Calculated properties

formula, space group, system, theory, remark, result, experiment
Ba2IrGa, R3m, -, PBEsol, -, volume 35.4 Å³/atom, -
YFeF6, C2/m, "(100) surface, 10.5 Å film", HISS, -, net moment 0.62 μB/atom, -
zirconium tungstate, -, "S replacing O (SO) (1-fold site) in a sheet, 1 in every 24 substituted", HSE06, -, lattice constant a 5.907 Å; height between the outermost atoms 7.353 Å; mean distance from the doped site to its nearest neighbour 2.117 Å; change in area per atom -0.112 %, -
Cr2Hf2C3, "P-1, no. 2", "Co replacing Cr (CoCr), 1 in every 10 substituted", PBEsol, -, density of states within about 0.4 eV of the Fermi level 0.564 states/eV per atom, -
ordered W0.5Mo0.5Se2, "P-6m2, no. 187", "Nb replacing W (NbW), 1 in every 4 substituted", HSE06, doubtful, computed widest gap near the Fermi level 0.789 eV, "W0.5Mo0.5Se2 (monolayer, P63/mmc): optical gap 1.65 eV (monolayer, 12 K, photoluminescence)"
Zr4GaPN2, "P-6m2, no. 187", "neutral vacant P site (VP), 32-atom supercell, referenced to the pure elements", LDA, doubtful: it includes the strain energy of another functional's geometry, defect formation energy 3.56 eV, -
Si4CGe3, Pmm2, "neutral Ge vacancy (site 1 of 2), 32-atom cell", r2SCAN, -, mean outward shift of the defect site's first shell of neighbours -0.302 Å; largest shift of a host atom 0.604 Å, -
Al2NP(110) surface, "Pmc21, no. 26", d_slab = 6.0 Å, PBEsol, -, surface energy 0.96 J/m2, -
LaRh6Si3Sb, "P-6m2, no. 187", "Al replacing Si (AlSi), 1 in every 9 substituted", HSE06, -, substitution energy 0.16 eV, -
CrGaB2O6, R-3, "Zn substituting for B, 1 in 8", r2SCAN, -, lattice constant a 4.639 Å; lattice constant c 14.19 Å; mean distance from the doped site to its 3 nearest neighbours 1.853 Å; change in volume per atom 1.998 %, -
Fe2Co5Ni3, "P3m1, no. 156", "Pt replacing Co (PtCo) (site 5 of 5), 5% Pt doping", rMS-RPBEl, -, density of states within about 0.4 eV of the Fermi level 0.979 states/eV per atom; spin polarisation near the Fermi level -62.43 %; net spin moment of the cell 61.02 μB; largest spin moment on one atom 2.543 μB, -
WMo2S5Te, Cm, -, vdW-DF-cx, -, hole mass (harmonic mean over directions) 0.845 m_e, -
Mo3Al2C, P4132, "Co substituting for Mo, 1 in 12", HSE06, -, density of states within about 0.4 eV of the Fermi level 0.404 states/eV per atom, -
RuSn, "Pm-3m, no. 221", -, r2SCAN, -, computed band gap 0.00 eV, -
Ti2RhSi2(100) surface, "P4/mbm, no. 127", d_slab = 9.1 Å, r2SCAN+SOC, -, work function 4.17 eV, -
Sr9Sn3O2, P-3m1, "Ca substituting for Sr (14-fold site), 3.7% Ca", B3LYP, "doubtful: the step to a band edge, which was taken from another method's bands, may not hold here", computed widest gap near the Fermi level 0.879 eV; computed gap between filled and empty levels 0.879 eV, -
Ca6LaTe8, "I4/mmm, no. 139", -, TASK, -, density of states within about 0.4 eV of the Fermi level 0.399 states/eV per atom, -
zircon-type yttrium orthovanadate, -, "Ni replacing vanadium (Ni_V), 1 in every 8 substituted", r2SCAN, -, lattice constant a 7.135 Å; lattice constant c 6.283 Å; mean distance from the doped site to its 4 nearest neighbours 1.750 Å; change in volume per atom 0.150 %, -
MnBiAsO5, "P-1, no. 2", -, r2SCAN, -, lattice constant a 5.367 Å; lattice constant b 6.910 Å; lattice constant c 6.916 Å, -
Ta2NbC3, P-3m1, "(10-10) surface, 5.4 Å film", MS1, -, computed band gap 0.00 eV, -
NaRhSe2, R-3m, "neutral Rh-on-Na antisite, 28-atom cell", PBEsol, -, net spin moment of the cell 2 μB; largest spin moment on one atom 1.020 μB, -
ilmenite-type zinc metasilicate, "R-3, no. 148", -, HSE06, -, computed widest gap near the Fermi level 5.930 eV; computed gap between filled and empty levels 5.930 eV, -
PbSnSTe(010) surface, "P21/m, no. 11", d_slab = 8.6 Å, HSE06, -, electron affinity 3.36 eV, -
MgMnSi(100) surface, "P4/nmm, no. 129", d_slab = 3.8 Å, PBEsol+SOC, -, net moment 0.94 μB/atom, -
K2PbZrTe4, P2/m, "neutral Pb vacancy, 32-atom cell, from the pure elements", PET-MAD-S 1.6 (machine-learned potential), -, defect formation energy 2.22 eV, -
ZrTiSn(100) surface, "I4/mmm, no. 139", d_slab = 5.9 Å, PBEsol, -, work function 4.04 eV, -
PtSi, -, "(110) film, about 8 Å thick", HSE06, -, computed band gap 0.00 eV, -
barium thioaluminate, "P4/nbm, no. 125", -, PBEsol, -, elastic Debye temperature 290.5 K, -
ordered ZnS0.25Te0.75(100) surface, "I-42m, no. 121", d_slab = 8.8 Å, HSE06, -, surface energy 0.69 J/m2, -
Sc2ZrCoCu2Al3, "Amm2, no. 38", "neutral Cu on the Sc site (CuSc), 36-atom supercell", r2SCAN, -, density of states within about 0.4 eV of the Fermi level 0.737 states/eV per atom, -
V3Cr, "C2/m, no. 12", -, PBEsol, -, density of states within about 0.4 eV of the Fermi level 1.223 states/eV per atom; shear modulus (Hill average) 37.91 GPa; Young's modulus (Hill average) 107.4 GPa; Poisson's ratio (Hill average) 0.417; longitudinal speed of sound in a polycrystal 6.241 km/s; transverse speed of sound in a polycrystal 2.354 km/s, -
Y3Mn3S8, R-3m, "neutral S-on-Mn antisite (6-fold site), 28-atom cell, from the pure elements", HSE06, not the ground state; doubtful: it includes the strain energy of another functional's geometry, defect formation energy 4.36 eV, -